Computed values

Calculations on WFe [Cmmm] (+1% uniaxial strain along [001]) with EAM (force field) yield an average volume per atom of 13.9 A^3/atom.
Calculations on orthorhombic BaH2 with PET-OMat-S (machine-learned potential) yield an average volume per atom of 18.8 A^3/atom. Experiment gives it a volume of 18.54 Å³/atom (diffraction).
With GGA-PBE, we obtain for tungsten molybdenum oxide (WMoO6) [Amm2] ((001) in-plane biaxial strain of -2%) an average volume per atom of 14.2 A^3/atom.
Calculations on tin platinum selenide (SnPtSe4) [P-3m1] ((0001) in-plane biaxial strain of +0.75%) with r2SCAN+rVV10 yield an average volume per atom of 23.9 A^3/atom.